DFT-PBEsol gives RbKSn4 (F-43m) (compare: mixture) a volume V from the PBE functional revised for solids (PBEsol) of 30.88 Å^3/atom and a PBEsol formation enthalpy ΔHf at 0 K of -0.201 eV atom⁻¹.

DFT-PBEsol predicts that SrNiSb (P-6m2) (compare: mixture) has a volume V from the PBE functional revised for solids (PBEsol) of 24.50 Å^3/atom and a PBEsol formation enthalpy ΔHf at 0 K of -0.644 eV atom⁻¹.

DFT-PBEsol gives NiIrZn₂ (Fm-3m) (compare: structure) a volume V from the PBE functional revised for solids (PBEsol) of 12.55 Å^3/atom and a PBEsol formation enthalpy ΔHf at 0 K of -0.207 eV atom⁻¹.

DFT-PBEsol predicts that ScCrC₂ (P6₃/mmc) (compare: elements) has a volume V from the PBE functional revised for solids (PBEsol) of 10.02 Å^3/atom, a PBEsol formation enthalpy ΔHf at 0 K of -0.439 eV atom⁻¹ and a PBEsol max. site moment of 0.00 μ_B.

As measured, BaSi2 (P6/mmm) has a volume of 26.87 Å³/atom (diffraction). As measured, BaSi2 (Pnma) has a formation enthalpy of -140 kJ/mol, or -0.484 eV/atom (powder, Knudsen effusion vapour pressures). DFT-PBEsol predicts that BaSi2 (P6/mmm) (compare: structure) has a volume V from the PBE functional revised for solids (PBEsol) of 24.25 Å^3/atom and a PBEsol formation enthalpy ΔHf at 0 K of -0.417 eV atom⁻¹.

DFT-PBEsol gives HfMo8Ga (R-3m) (compare: mixture) a volume V from the PBE functional revised for solids (PBEsol) of 15.61 Å^3/atom and a PBEsol formation enthalpy ΔHf at 0 K of -0.055 eV atom⁻¹.

DFT-PBEsol gives SrIn₃Ge (I4mm) (compare: mixture) a volume V from the PBE functional revised for solids (PBEsol) of 27.07 Å^3/atom and a PBEsol formation enthalpy ΔHf at 0 K of -0.271 eV atom⁻¹.

In the lab, LiAlH4 (P21/c) shows a volume of 11.47 Å³/atom (diffraction) and a formation enthalpy of -116.3 kJ/mol, or -0.2009 eV/atom (298.15 K). DFT-PBEsol gives beta-LiAlH₄ (compare: structure) a volume V from the PBE functional revised for solids (PBEsol) of 8.46 Å^3/atom and a PBEsol formation enthalpy ΔHf at 0 K of -0.163 eV atom⁻¹.

DFT-PBEsol gives CsCuCd₂Te₃ (Ama2) (compare: mixture) a volume V from the PBE functional revised for solids (PBEsol) of 33.60 Å^3/atom and a PBEsol formation enthalpy ΔHf at 0 K of -0.448 eV atom⁻¹.

DFT-PBEsol predicts that TaNb2O3 (P4/mmm) (compare: mixture) has a volume V from the PBE functional revised for solids (PBEsol) of 12.26 Å^3/atom and a PBEsol formation enthalpy ΔHf at 0 K of -2.106 eV atom⁻¹.

DFT-PBEsol predicts that K₂Nb₂Si₃O₁₂ (P2₁3) (compare: mixture) has a volume V from the PBE functional revised for solids (PBEsol) of 13.86 Å^3/atom and a PBEsol formation enthalpy ΔHf at 0 K of -2.731 eV atom⁻¹.

DFT-PBEsol predicts that Mn₂NH (P4/mmm) (compare: elements) has a volume V from the PBE functional revised for solids (PBEsol) of 7.47 Å^3/atom, a PBEsol formation enthalpy ΔHf at 0 K of -0.273 eV atom⁻¹ and a PBEsol max. site moment of 2.02 μ_B.